Computed values

PW91 predicts that a Pt substitutional on Ir (Pt_{Ir}) in palladium cobalt iridium silicide (PdCoIr2Si8) [Cmmm] (1/4 substitution) has a density of states within about 0.4 eV of the Fermi level of 0.230 states/eV per atom.
When bulk Si (4-layer polytype, P63/mmc) is measured, the band gap is 1.2 eV (optical transmission). PBE0@PBE predicts that the (10-10) surface of hexagonal diamond elemental silicon [P6_3/mmc] (H-terminated 10.0 Å slab) (remark: doubtful: differences from other cells or methods may come from unequal k-meshes, smearings or other settings) has a calculated band gap of 2.2 eV.
GGA-PBE predicts that Pt2Pd2Te7S [Cm] (close pair) has a density of states within about 0.4 eV of the Fermi level of 0.462 states/eV per atom and an interaction energy of the pair (negative for attraction) of -0.115 eV.
PBE+D3(BJ) predicts that the (11-20) surface of indium aluminum arsenide (In2AlAs3) [P3m1] (8.5-Å-thick slab) (remark: doubtful: it includes the strain energy of another functional's geometry) has a surface energy of 0.7 J/m2.
GGA-PBE gives a Cd substitutional on In (Cd_{In}) (next to 2 N) in In4NSb3 [P-4m2] (Cd doping level: 25%) a density of states within about 0.4 eV of the Fermi level of 0.245 states/eV per atom.
SevenNet-l3i5 (machine-learned potential) gives NbWO4 [P-421m] (remark: doubtful: it relaxed to a cell whose proportions differ from the given one's by over 8%) a volume of 13 Å³/atom.
GGA-PBE predicts that a neutral Si vacancy (V_{Si}) in ordered Pt2Ge0.5Si0.5 [C2/m] (supercell size: 24 atoms, reference: pure elements) has a formation energy of 3.1 eV.
MACE-MPA-0 (machine-learned potential) gives a nanosheet of ordered Mo0.75W0.25Te2 an energy of mixing from MoTe2 and WTe2 as such sheets of 1.148 meV/atom.
PBE+D3(BJ) gives a nanosheet of ordered In0.5Ga0.5S [R3m] (2-layer) (remark: doubtful) an electron affinity of 4.3 eV.
In experiments on Ag (Fm-3m), the mean surface energy is 1.12 J/m² (solid at melting point). GGA-PBE gives the (100) surface of Ag [C2/m] (7.3 Å film) a surface energy of 0.9 J/m2.
HSE06 hybrid DFT predicts that the (0 1 0) surface of ordered Sn0.5Ge0.5O2 [Cmmm] (6.6-Å-thick slab) has a calculated band gap of 2.7 eV.
PBE+D3(BJ) gives a nanosheet of tin zinc oxide (Sn3ZnO4) [Pmm2] (2-layer) (remark: doubtful) an ionization potential of 4.6 eV.